DFT results

We ran EV93 on the sodium aluminum hydride Na2AlH5 [P4/mmm] (+2.4% equibiaxial strain in (110)) and found that its photon energy at which the absorption coefficient reaches 10 μm⁻¹ is 5.294 eV, its reflectance (589 nm) is 6.968 %, its refractive index n (λ = 589 nm) is 1.717, its extinction coefficient at 589 nm is 0.000, its refractive index n (λ = 193 nm) is 2.529 and its extinction coefficient at 193 nm is 0.768.

We ran PET-OMat-S (machine-learned potential) on AsBa4Br2Sb [I-4m2] and found that its stiffness matrix element C44 is 9.48 GPa, its polycrystalline Poisson's ratio ν (Hill average) is 0.238, its longitudinal wave speed cL in a polycrystal is 2.960 km/s, its vt (polycrystal) is 1.735 km/s and its elastic-constant Debye temperature TD is 165.4 K.

We ran r2SCAN-L on Br4Cl2In2Pd [I4/mmm] and found that its mean atomic volume is 28.4 A^3/atom.

When AgC6F5 (Cmcm) is measured, the volume is 13.15 Å³/atom (173 K, diffraction). When AgC6F5 (pentafluorophenylsilver) [Cmcm] is calculated with PET-MAD-S 1.6+D3(BJ) (machine-learned potential), the mean atomic volume is 12.8 A^3/atom.

When SnSe2 (P-3m1) is measured, the band gap is 1.02 eV. When SnSe2 (tin diselenide) [Pbca] is calculated with HSE, the theoretical Eg is 0.00 eV.

We ran r²SCAN on La3Y3Pd8 [R3] and found that its density of states N(E) averaged over approximately EF ± 0.4 eV is 0.532 states/eV per atom.

We ran PET-OMat-S (machine-learned potential) on intermetallic Nb8Co3Cu [C222] and found that its polycrystalline shear modulus in the Voigt-Reuss-Hill approximation is 60.54 GPa, its E_Hill is 164.2 GPa, its polycrystalline Poisson's ratio ν (Hill average) is 0.356, its longitudinal wave speed cL in a polycrystal is 5.604 km/s, its vt (polycrystal) is 2.651 km/s and its elastic-constant Debye temperature TD is 353.9 K.

When a nanosheet of MoS3SeW is calculated with r²SCAN (remark: without LO-TO splitting), the ω_max(Γ) is 443 cm-1.

As measured, unstrained TiSe (Pnma) has a volume of 17.56 Å³/atom (diffraction). We ran PET-OMat-S (machine-learned potential) on TiSe [Pnma] (+0.8% uniaxial strain along [001]) and found that its mean atomic volume is 17.6 A^3/atom.

We ran PET-MAD-S 1.6 (machine-learned potential) on intermetallic Y3Hg2Al7 [R-3m] (remark: without LO-TO splitting) and found that its ω_max(Γ) is 371 cm-1.

We ran GGA-PBEsol on the lithium silver tungsten oxide LiAgWO4 [I-4] and found that its E_form is -1.72 eV/atom.

When Rb2MoF6 [P-3m1] is calculated with r²SCAN, the photon energy at which the absorption coefficient reaches 10 μm⁻¹ is 5.101 eV, the reflectance (589 nm) is 5.213 %, the refractive index n (λ = 589 nm) is 1.592, the extinction coefficient at 589 nm is 0.000, the refractive index n (λ = 193 nm) is 1.529 and the extinction coefficient at 193 nm is 0.199.